{"formula": "zirconia", "case": "slab model of the (100) surface, around 9 Å in thickness", "xc": "HSE06@PBE", "electron affinity [eV]": 1.38}
{"formula": "In2NP(11-20) surface", "sg": "P3m1, #156", "case": "9.7 Å slab", "xc": "PW91", "electron affinity [eV]": 4.69}
{"formula": "ordered In0.5Al0.5N(110) surface", "sg": "I-42d, #122", "case": "8.3 Å slab", "xc": "PBEsol", "electron affinity [eV]": 4.37}
{"formula": "bismuth sulfide", "case": "point defect Sb_S (3-fold site) in a sheet, on 1 of 18 sublattice sites", "xc": "PBEsol", "remark": "doubtful", "electron affinity [eV]": 5.16}
{"formula": "ordered AlAs0.25Sb0.75(11-20) surface", "sg": "R3m, #160", "case": "8.5 Å slab", "xc": "PBE+D3(BJ)", "electron affinity [eV]": 4.10}
{"formula": "ordered Sn0.5Ge0.5S0.5Se0.5", "sg": "P21/m, #11", "case": "2D slab, layer count 1", "xc": "LDA", "electron affinity [eV]": 4.08}
{"formula": "3R-tungsten disulfide", "sg": "R3m, #160", "case": "2D slab, layer count 1", "xc": "SCAN", "electron affinity [eV]": 3.96}
{"formula": "Cd5HgS6(010) surface", "sg": "Cm, #8", "case": "12.6 Å slab", "xc": "PBE", "electron affinity [eV]": 4.65}
{"formula": "aluminum niobate(010) surface", "sg": "Pbcn, #60", "case": "16.9 Å slab", "xc": "PBE", "electron affinity [eV]": 4.13}
{"formula": "In2AlP2Sb", "sg": "Imm2", "case": "(010) surface, 8.5 Å film", "xc": "PBE0@PBE", "electron affinity [eV]": 3.48}
{"formula": "AlOCl", "sg": "Pmmn", "case": "sheet, 1 layer", "xc": "PBE+D3(BJ)", "electron affinity [eV]": 1.94}
{"formula": "aluminum arsenide", "case": "slab model of the (110) surface, ~14 Å thick, outermost As replaced by Sb", "xc": "LDA", "electron affinity [eV]": 4.57}
{"formula": "zinc-blende GaN", "sg": "F-43m", "case": "(110) surface, 11.3 Å film", "xc": "PBE", "electron affinity [eV]": 4.12, "experiment": "GaN (wurtzite, P63mc): electron affinity 4.1 eV (298 K)"}
{"formula": "Pb2Be2MgS5(100) surface", "sg": "C2/m, #12", "case": "12.9 Å slab", "xc": "PBEsol", "electron affinity [eV]": 4.63}
{"formula": "Sr2ZrSnO6(100) surface", "sg": "I4/m, #87", "case": "8.7 Å slab", "xc": "PBE", "electron affinity [eV]": 3.36}
{"formula": "4H-SnS2", "sg": "P63mc", "case": "sheet, 2 layers", "xc": "r2SCAN+D3(BJ)", "electron affinity [eV]": 5.28, "experiment": "SnS2 (P-3m1): electron affinity 4.16 eV (single crystal, 300 K, slight surface contamination, possible band bending, XPS and IPES)"}
{"formula": "In2NAs(100) surface", "sg": "Pmn21, #31", "case": "7.8 Å slab", "xc": "PBE", "electron affinity [eV]": 4.39}
{"formula": "aluminum nitride(10-10) surface", "case": "8.1 Å slab", "xc": "PBE+D3", "electron affinity [eV]": 2.95, "experiment": "AlN (P63mc): electron affinity 1.9 eV"}
{"formula": "HfO2", "sg": "Pca21", "case": "(100) surface, 10.4 Å film", "xc": "PBE0@PBE", "electron affinity [eV]": 2.08, "experiment": "HfO2 (phase not stated): electron affinity 2.5 eV"}
{"formula": "CsKSe", "sg": "F-43m", "case": "(110) surface, 11.3 Å film", "xc": "PBEsol", "electron affinity [eV]": 1.60}
{"formula": "silver bifluoride(11-20) surface", "sg": "R-3m, #166", "case": "9.3 Å slab", "xc": "PBE", "electron affinity [eV]": 3.98}
{"formula": "ordered Mg0.4Hg0.2Zn0.4Te(11-20) surface", "sg": "R3m, #160", "case": "4.5 Å slab", "xc": "PBE", "electron affinity [eV]": 3.44}
{"formula": "zinc-blende Si0.5Ge0.5(110) surface", "sg": "F-43m, #216", "case": "H-capped slab of thickness 5.9 Å", "xc": "PBEsol", "electron affinity [eV]": 3.23}
{"formula": "bismuth oxysulfide(101) surface", "sg": "I4/mmm, #139", "case": "7.4 Å slab", "xc": "HSE06@PBE", "electron affinity [eV]": 2.71}
{"formula": "YSc2N3(010) surface", "sg": "Immm, #71", "case": "9.4 Å slab", "xc": "PBE", "electron affinity [eV]": 3.17}
{"formula": "Rb3Bi", "sg": "P63/mmc", "case": "(0001) surface, 5.8 Å film", "xc": "PBE", "electron affinity [eV]": 2.00}
{"formula": "CaPbTe2", "case": "slab model of the (11-20) surface, roughly 9 Å in thickness, a {110} face of the cubic parent, outermost tellurium substituted with selenium", "xc": "PBEsol", "electron affinity [eV]": 3.13}
{"formula": "ordered CdSe0.2Te0.8(010) surface", "sg": "R3m, #160", "case": "4.5 Å slab", "xc": "r2SCAN", "electron affinity [eV]": 3.26}
{"formula": "Ga2AlP3", "sg": "I-4m2", "case": "(100) surface, 7.7 Å film", "xc": "PBE+D3(BJ)", "electron affinity [eV]": 4.27}
{"formula": "wurtzite InSb", "sg": "P63mc", "case": "(11-20) surface, 9.4 Å film", "xc": "LDA", "electron affinity [eV]": 3.94, "experiment": "InSb (F-43m): electron affinity 4.59 eV"}
{"formula": "beta-silicon carbide(110) surface", "case": "H-capped slab of thickness 7.7 Å", "xc": "r2SCAN", "electron affinity [eV]": 2.85}
{"formula": "beta-Si3N4", "sg": "P63/m", "case": "(0001) surface, 5.9 Å film", "xc": "HSE06", "electron affinity [eV]": 3.50, "experiment": "Si3N4 (amorphous): electron affinity 2 eV"}